GW (G₀W₀@PBE) run on wurtzite GaN [P63mc, hexagonal], under 5 GPa finished: computed bandgap energy = 3.07 eV [experiment: GaN (P63mc) at ambient pressure: band gap = 3.34 eV]
DFT-HSE06 run on cubic SrTiO3 [Pm-3m] finished: computed bandgap energy = 3.33 eV [experiment: band gap = 3.3 eV (perovskite)]
DFT-HSE06 run on ZrSnS2Se2, 2D sheet, -3% in-plane biaxial strain finished: computed bandgap energy = 0.23 eV
HSEsol run on InGaO3 [Cm, monoclinic], -2% uniaxial deformation along [010] finished: computed bandgap energy = 2.75 eV [experiment: unstrained InGaO3 (β-Ga2O3 type, C2/m): band gap = 3.3 eV (approximate)]
LDA (VWN) run on InTe [P-6m2, hexagonal] (remark: doubtful: the gap is so narrow that the bands may be crossed or inverted) finished: computed bandgap energy = 0.04 eV [experiment: InTe (I4/mcm): band gap = 0.22 eV (polycrystal, optical absorption)]
DFT-r2SCAN run on Hg4S3Te [I-42m] finished: computed bandgap energy = 0.00 eV
HSE06@PBE run on CsLiTa2O6 [Fm-3m, cubic] finished: computed bandgap energy = 3.90 eV
PBE0@PBE run on TaNbO5 [P21/m, monoclinic], -3% (001) biaxial strain finished: computed bandgap energy = 4.32 eV
DFT (LDA) run on Ru2GeSi [P21, monoclinic], uniaxial strain ∥ [010]: -2.25%, transverse dimensions constant (remark: doubtful: the gap is so narrow that the bands may be crossed or inverted) finished: computed bandgap energy = 0.11 eV [experiment: unstrained RuSi0.5Ge0.5 (alloy, P213): band gap = 0.2 eV (electrical transport)]
rVV10 run on SnPt2MoS8 [Cm, monoclinic] finished: computed bandgap energy = 0.00 eV
GFN1-xTB (tight binding) run on GeSi9 [R3m, rhombohedral], uniaxial strain ∥ [1-100]: +2%, transverse dimensions constant finished: computed bandgap energy = 0.35 eV
HSE06@PBE run on W3MoSe6Te2 [Pmm2], +2% uniaxial strain along [001] finished: computed bandgap energy = 1.14 eV
LAK run on Hf3Nb2C5 [R-3m, rhombohedral], under 2.5 GPa finished: computed bandgap energy = 0.00 eV
B3PW91 run on Li3As [P63/mmc, hexagonal] finished: computed bandgap energy = 1.83 eV
optB88-vdW run on Ga2AlN3 [Immm, orthorhombic], +0.5% uniaxial deformation along [001] finished: computed bandgap energy = 1.18 eV [experiment: Ga2AlN3 (alloy, P63mc): band gap = 4.09 eV (film, photoluminescence peak)]
DFT-PBE run on CdSnSeTe [P3m1, trigonal] finished: computed bandgap energy = 0.00 eV
PBE0 run on Sr2ZrTiO6 [I4/m, tetragonal] finished: computed bandgap energy = 5.01 eV
LDA (VWN) run on CrNi3 [R-3m], -3.6% biaxial strain in the (0001) plane finished: computed bandgap energy = 0.00 eV
DFT-PBEsol run on Mn4InAlB4 [Cmmm, orthorhombic], magnetic moments reversed on every other (001) plane finished: computed bandgap energy = 0.00 eV
DFT-PBEsol run on Al2AsSb [C222, orthorhombic], -3% uniaxial deformation along [100] finished: computed bandgap energy = 0.90 eV
rev-vdW-DF2 run on Ge2SSe [Pmn21, orthorhombic], -1.6% (010) biaxial strain finished: computed bandgap energy = 0.41 eV [experiment: unstrained Ge2SSe (alloy, Pnma): band gap = 1.38 eV (polarised absorption and photoreflectance)]
PW91 run on AlInSeTe2, 2D sheet finished: computed bandgap energy = 0.00 eV
DFT-PBE run on Ba4TlCdSn2 [R-3m], on the lattice of Ba4HgCdSn2 finished: computed bandgap energy = 0.00 eV
DFT-r2SCAN run on WAs2O7 [P21/c] finished: computed bandgap energy = 2.99 eV
DFT-HSE06 run on CuInSe2 [P-4m2, tetragonal], +1% uniaxial deformation along [001] finished: computed bandgap energy = 0.59 eV [experiment: CuInSe2 (chalcopyrite, I-42d): band gap = 1.05 eV (p-type)]
GW (G₀W₀@PBEsol) run on TiWO5 [I4mm, tetragonal] finished: computed bandgap energy = 2.02 eV
DFT-HSE06 run on rutile-type MgH2 finished: computed bandgap energy = 4.84 eV
HSEsol run on ZrBeSi [P63/mmc, hexagonal], -1% (11-20) biaxial strain finished: computed bandgap energy = 0.00 eV
WC run on Cd3Se2Te [P3m1, trigonal] finished: computed bandgap energy = 0.00 eV
WC run on Cu2InGaS4 [I-4, tetragonal] finished: computed bandgap energy = 0.33 eV
DFT-r2SCAN run on YAl2Si2 [P-3m1], -1.2% uniaxial strain along [1-100] finished: computed bandgap energy = 0.00 eV [experiment: unstrained YAl2Si2 (CaAl2Si2 type, P-3m1): band gap = 0 eV (a metal, no gap)]
DFT-PBE run on Hf2ZrSi3N8 [P1] finished: computed bandgap energy = 2.69 eV